With LAK, we obtain for Cd4HgSe4Te in Imm2, no. 44 a CBM effective mass of 0.09 m0.
Calculations on PbPtZr in F-43m, no. 216 with PET-OMat-S (machine-learned potential) yield a bulk modulus K of 119 GPa.
Calculations on β-tungsten monoboride with HSE06 yield a volume of 10.3 Å³/atom. Experimentally, WB (I41/amd) has a volume of 10.27 Å³/atom (diffraction).
With r2SCAN, we obtain for Be2Si2Bi3Sb in C2, no. 5 a CBM effective mass of 0.16 m0.
Calculations on hafnium nitride chloride in Pmmn, no. 59 with PET-OMAD-S+D3(BJ) (machine-learned potential) yield a directionally averaged lattice thermal conductivity κL at room temperature of 11.81 W/(m·K) and an average κL at room temperature (isotopically pure) of 12.05 W/(m·K).
With PBEsol, we obtain for ordered ZnSe0.25Te0.75 in R3m, no. 160 a minimum optical phonon frequency ω_min at the Γ point (imaginary modes negative) of 34.44 cm-1.
With HSE06, we obtain for SnCdCuAgSeS3 in P1, no. 1 (ε_biax = +3% in the (010) plane, all other strains zero) a computed Eg of 1.03 eV.
With r2SCAN, we obtain for Ir2RhCu in I-4m2 a basal-plane ρλ of 5.511 10⁻¹⁶ Ω m² and a c-axis resistivity–mean free path product of 13.20 10⁻¹⁶ Ω m².
Calculations on TiSc4C4 in I4/m, no. 87 with HSE06 (remark: doubtful: it includes the strain energy of another functional's geometry) yield a formation energy from the elements of -0.51 eV/atom.
Calculations on ferroelectric orthorhombic hafnia (-2% equibiaxial strain in (100)) with r2SCAN yield a maximum first-shell Hf–neighbour separation r_max of 2.219 Å and a strain component in the direction normal to (100) of 1.350 %.
With PBEsol, we obtain for Y10CuAu in I4/mmm a computed Eg of 0.00 eV.
With r2SCAN, we obtain for ZnCdMg2Se3S in Amm2, no. 38 a density ρ of 4.094 g/cc, an average distance from each atom to its closest neighbor of 2.466 Å, a cell length a of 4.142 Å, a b-axis length of 8.303 Å, a cell length c of 11.68 Å and a mean nearest-neighbour (NN) distance of selenium for a coordination number of 4 of 2.552 Å.
With PBEsol, we obtain for CuHfSc2 in P4/mmm, no. 123 (uniaxial strain ε = +0.5% along [001]) a N(E) within ~0.2 eV of EF of 1.011 states/eV per atom, an average vF of 2.820 10⁵ m/s, a strain energy of 0.086 meV atom⁻¹ and a tension-positive uniaxial stress of 0.428 GPa.
Calculations on ZrPt6Si4 in P-6m2 with MACE-MPA-0 (machine-learned potential) yield a formation energy from the elements of -0.75 eV/atom.
Calculations on BiAuOTe in P4/nmm, no. 129 (fixed AgBiOTe cell) with r2SCAN yield a minimum optical phonon frequency ω_min at the Γ point (imaginary modes negative) of -67.02 cm-1.
With r2SCAN, we obtain for MnSbO2I in P21/m (on the lattice of CdSbO2I) a magnetization M of 1.00 μB/atom.
Calculations on AgZn4Al2 in C2/m with PET-OMAD-S (machine-learned potential) yield a formation energy from the elements of 0.11 eV/atom.
Calculations on Hf2SnS4Se2 in P3m1 with r²SCAN+D3(BJ) yield a computed Eg of 0.88 eV.
With vdW-DF3-opt1, we obtain for Cu2LiCsBr4 in I222, no. 23 (uniaxial strain ε = +1% along [100]) a strain energy of 0.093 meV atom⁻¹ and a tension-positive uniaxial stress of 0.158 GPa.
Calculations on Ti4O in Pm-3m, no. 221 with HSE06 yield a N(E) within ~0.4 eV of EF of 0.480 states/eV per atom.
With PBEsol, we obtain for CdMg3Te3S in R3m, no. 160 a volume of 30.6 Å³/atom.
With r2SCAN, we obtain for CuTiMg2 in I4/mmm, no. 139 (fixed Mg2ZrCu cell) a N(E) within ~0.2 eV of EF of 0.596 states/eV per atom.
Calculations on Al2Ti6P in P-62m, no. 189 with r2SCAN yield a N(E) within ~0.2 eV of EF of 0.707 states/eV per atom.
With r2SCAN, we obtain for PtTa3Hf2 in R-3m, no. 166 (remark: without LO-TO splitting) a highest optical phonon frequency at Γ of 245 cm-1.
Calculations on TiBaP2S8 in P-3, no. 147 with r2SCAN yield a formation energy from the elements of -0.98 eV/atom.
Calculations on ordered Sc0.5Al0.5N in Cmmm, no. 65 with optPBE-vdW (remark: doubtful: the cell and its end members may not have kept one structure) yield an AlN–ScN mixing energy (P42/mnm endmembers as reference) of 86.24 meV atom⁻¹.
Calculations on TaFePtPd in I-4m2 with PBEsol yield a N(E) within ~0.2 eV of EF of 1.094 states/eV per atom, an average vF of 2.430 10⁵ m/s, a spin polarisation near the Fermi level of -68.75 %, a polycrystalline shear modulus in the Voigt-Reuss-Hill approximation of 98.48 GPa, a Young's modulus (Voigt–Reuss–Hill average) of 260.3 GPa and a C11 of 327.9 GPa.
Calculations on Ni3PtO6 in R3, no. 146 (ε_biax = +3% in the (0001) plane, all other strains zero) with AM05 yield a computed smallest valence-to-conduction band gap at the same k-point of 0.368 eV.
Calculations on SnCu2Y2 in P2/m, no. 10 with r2SCAN yield a cell length a of 4.279 Å, a b-axis length of 3.641 Å, a cell length c of 7.141 Å, a density ρ of 6.628 g/cc, an average distance from each atom to its closest neighbor of 2.714 Å and a mean nearest-neighbour (NN) distance of copper for a coordination number of 9 of 2.829 Å.
With r2SCAN, we obtain for Al5P2As3 in Imm2 (on the lattice of Ga5P2As3) an average distance from each atom to its closest neighbor of 2.393 Å and a ⟨d⟩ from the Al site to its 4 NNs of 2.416 Å.
With HSE06, we obtain for K2PF5 in I4mm, no. 107 a computed smallest valence-to-conduction band gap at the same k-point of 6.552 eV.
With r2SCAN, we obtain for PbCd3Se4 in I-42m a cell length a of 6.331 Å, a cell length c of 12.52 Å, a density ρ of 5.695 g/cc, an average distance from each atom to its closest neighbor of 2.697 Å and a mean nearest-neighbour (NN) distance of selenium for a coordination number of 4 of 2.736 Å.